Calculated properties

SevenNet-0+D3(BJ) (machine-learned potential) gives Sr$_{4}$SbTe$_{2}$Cl [I4/mmm] (+2.4% biaxial strain in the (100) plane) an average volume per atom of 36.7 Å^3/atom.
r²SCAN predicts that PbAg$_{2}$SrGe [Imm2] has a calculated density of 7.935 g cm⁻³, a nearest-neighbor distance averaged over all atoms of 2.822 Å, a unit cell dimension a of 4.346 Å, a lattice parameter b of 4.602 Å, a c lattice constant of 12.20 Å and an average Pb-site bond length (4 nearest neighbors) of 2.857 Å.
r²SCAN predicts that Sr2CaAl [P4mm] has a ρλ perpendicular to the c-axis of 21.07 10⁻¹⁶ Ω m² and a ρλ figure of merit for c-axis transport of 15.02 10⁻¹⁶ Ω m².
r²SCAN gives P [P2/m] (+1% uniaxial strain along [010]) (remark: doubtful: the gap is so narrow that the bands may be crossed or inverted) a calculated band gap of 0.08 eV. Experimentally, unstrained P (black phosphorus (orthorhombic), Cmce) has a band gap of 0.33 eV (4.4 K, scanning tunneling spectroscopy).
r²SCAN gives LaCrO3 [R-3c] (remark: not the ground state) a calculated density of 6.733 g cm⁻³, a nearest-neighbor distance averaged over all atoms of 2.066 Å, a unit cell dimension a of 5.544 Å, a c lattice constant of 13.28 Å and a mean separation ⟨d⟩ between chromium and its 6 closest neighbors of 1.979 Å. When it is measured, a = 5.53, c = 13.354 Å (diffraction). When LaCrO3 (Pnma) is measured, the density is 6.7 g/cm³.
vdW-DF-cx predicts that W2IrPt [Pmmm] has an average volume per atom of 15.0 Å^3/atom.
GGA-PBEsol gives Al$_{2}$ZrSi [I-4m2] an enthalpy of formation of -0.51 eV atom⁻¹.
TASK gives BeZnSeTe [R3m] (+4.5% uniaxial strain along [1-100]) a calculated minimum direct energy gap of 2.423 eV.
AM05 predicts that WHf$_{2}$ [C2/m] has a DOS within ~0.2 eV of E$_{F}$ of 1.230 states/eV per atom.
r²SCAN predicts that Cu$_{2}$ZrSc$_{3}$ [P4/mmm] (-1.2% biaxial strain in the (001) plane) has a DOS within ~0.2 eV of E$_{F}$ of 0.824 states/eV per atom, a strain energy per atom of 2.629 meV per atom and an avg. in-plane stress (+ = tension) of -1.782 GPa.
GGA-PBEsol gives ZrCoSi2 [R-3m] a DOS within ~0.2 eV of E$_{F}$ of 0.561 states/eV per atom, an avg. Fermi velocity v$_{F}$ of 4.154 10⁵ m/s, a G$_{VRH}$ of 99.02 GPa, a Hill-averaged Young's modulus of 250.0 GPa, an elastic stiffness coefficient c$_{11}$ of 347.2 GPa and an elastic stiffness coefficient c$_{12}$ of 125.4 GPa.
RS-DDH predicts that GaAg$_{2}$NaCl$_{6}$ [R3] (on the lattice of NaAg2InCl6) has a calculated band gap of 4.52 eV.